First-principles data

Task: estimate the DFT (PBEsol) result for LaPu<sub>2</sub>B<sub>6</sub>C<sub>3</sub> (R-3m) (remark: not the ground state).
Answer: mass per unit volume 8.828 g/cm^3, mean nearest-neighbour distance 1.750 Å, lattice parameter along the a axis 6.562 Å, c lattice constant 11.02 Å, average distance from Pu to its 6 nearest neighbors 2.610 Å and average distance from La to its 6 nearest neighbors 2.638 Å

Task: estimate the HSE06 hybrid DFT result for Al incorporated on the Ga sublattice (AlGa) (site 3 of 3) in InGaP<sub>2</sub> (P-4m2) (1/8 substitution).
Answer: ΔE<sub>sub</sub> -0.42 eV

Q: What does DFT (PBEsol) give for YLu3Si4 (Cm)?
A: The average DOS within approximately ±0.4 eV of the Fermi level is 0.484 states/eV per atom, the G<sub>VRH</sub> is 72.01 GPa, the E<sub>Hill</sub> is 174.7 GPa, the maximum zone-centre vibrational frequency of the computational cell is 368.2 cm⁻¹, the E<sub>mix</sub> (ref. YSi and LuSi, both Cmcm) is 6.303 meV per atom and the Hill-averaged Poisson ratio is 0.213.

Q: What does DFT (PBEsol) give for the Co<sub>2</sub>Cu<sub>3</sub>Al<sub>2</sub> (11-20) surface (R3m) (3.9 Å slab)?
A: The average DOS within approximately ±0.2 eV of the Fermi level is 0.846 states/eV per atom, the spin polarisation near the Fermi level is -36.82 % and the maximum site-projected spin moment is 1.888 μ_B.

Q: What does HISS give for Mn4YSi2(110) surface (Cmmm, #65) (14.7 Å thick film)?
A: The theoretical band gap is 0.00 eV.

Q: What does PET-MAD-S 1.6 (machine-learned potential) give for TiIrZn<sub>2</sub> (F-43m) (remark: without LO-TO splitting)?
A: The maximum zone-center phonon frequency (no LO-TO splitting) is 249 cm⁻¹.

Q: What does vdW-DF2 give for the K<sub>2</sub>VBr<sub>6</sub> (001) surface (C2/m) (11.8 Å slab)?
A: The surface formation energy is 0.19 J m⁻².

Q: What does r2SCAN+SOC give for the VRh<sub>5</sub> (010) surface (Cmmm) (16.9 Å slab)?
A: The electron work function is 4.68 eV.

Q: What does HSE06 hybrid DFT give for the (110) surface of Ba3Pd2Ge4 (C2/m) (4.0 Å film)?
A: The E<sub>vac</sub> − E<sub>CBM</sub> is 2.43 eV.

Q: What does r2SCAN+SOC give for the TiPd<sub>7</sub>Cu<sub>4</sub> (10-10) surface (P-3m1) (11.1 Å slab) (remark: doubtful: the cell's symmetry or starting geometry may have kept it from a lower structure)?
A: The average DOS within approximately ±0.2 eV of the Fermi level is 0.492 states/eV per atom.

Q: What does DFT (PBEsol) give for neutral interstitial Pt (Pt<sub>i</sub>) in Pt<sub>2</sub>PdF<sub>9</sub> (P321) (36 atoms per supercell)?
A: The maximum host-atom displacement Δr<sub>max</sub> is 1.667 Å.

Q: What does SCAN+rVV10 give for the ZnAs<sub>2</sub> (001) surface (P4<sub>3</sub>2<sub>1</sub>2) (4.8 Å slab) (remark: doubtful: it includes the strain energy of another functional's geometry)?
A: The surface formation energy is 0.53 J m⁻².

Task: estimate the DFT-LDA result for HfZrAu<sub>2</sub> (P4mm).
Answer: atomic volume 18.6 Å³ per atom

Task: estimate the PET-OMat-S (machine-learned potential) result for neutral antisite In on the Al sublattice (InAl) (site 2 of 5) in In<sub>2</sub>Al<sub>5</sub>As<sub>5</sub>Sb<sub>2</sub> (Cm) (42 atoms per supercell, pure elements as reference).
Answer: formation energy E<sub>f</sub> 0.45 eV

Task: estimate the DFT (PBEsol) result for ScZr5Zn4 (P4/mmm).
Answer: enthalpy of formation -0.21 eV/atom

Q: What does rVV10 give for HCuTlSeO<sub>5</sub> (P2<sub>1</sub>/m) (remark: not the ground state)?
A: The maximum site-projected spin moment is 0.637 μ_B.

Task: estimate the r2SCAN meta-GGA result for the orthorhombic PtSi (001) surface (8.9 Å slab).
Answer: mean nearest-neighbour distance 2.397 Å, extent of the slab's atomic coordinates along the surface normal 7.983 Å and minimum interatomic distance 2.363 Å

Task: estimate the DFT-LDA result for a neutral interstitial H atom (H<sub>i</sub>) in Hf<sub>3</sub>Rh<sub>2</sub>Al<sub>3</sub> (P-62m) (24 atoms per supercell).
Answer: average DOS within approximately ±0.4 eV of the Fermi level 0.455 states/eV per atom

Q: What does vdW-DF-C09 give for Br incorporated on the S sublattice (BrS) (next to 6 Pb) in Pb<sub>3</sub>Sn<sub>2</sub>S<sub>2</sub>Se<sub>3</sub> (R3m) (Br doping level: 12.5%)?
A: The theoretical energy separation between the highest filled and lowest empty states is 0.000 eV.

Task: estimate the r2SCAN meta-GGA result for the alpha-Mg<sub>2</sub>C<sub>3</sub> (001) surface (7.4 Å slab).
Answer: theoretical smallest direct gap 1.451 eV

Q: What does HSE06 hybrid DFT give for BaCaIr<sub>2</sub>O<sub>8</sub> (C2)?
A: The maximum site-projected spin moment is 0.525 μ_B.

Q: What does HSE06 hybrid DFT give for vacancy-ordered double perovskite Cs<sub>2</sub>ZrCl<sub>6</sub>?
A: The theoretical largest spacing between adjacent energy levels near the Fermi level is 4.949 eV and the theoretical energy separation between the highest filled and lowest empty states is 4.949 eV.
Experimentally, Cs2ZrCl6 (Fm-3m) has an optical gap of 4.77 eV (nanostructure, UV-visible absorption onset).

Q: What does HSE06 hybrid DFT give for CdAlBiTe (Cm)?
A: The theoretical band gap is 0.56 eV.

Q: What does TM give for P incorporated on the Ru sublattice (PRu) in layered perovskite Sr<sub>2</sub>RuO<sub>4</sub> (1/5 substitution) (remark: doubtful: the average over energy may be far from the value at the Fermi level itself, and can even change the other way)?
A: The average DOS within approximately ±0.4 eV of the Fermi level is 0.383 states/eV per atom.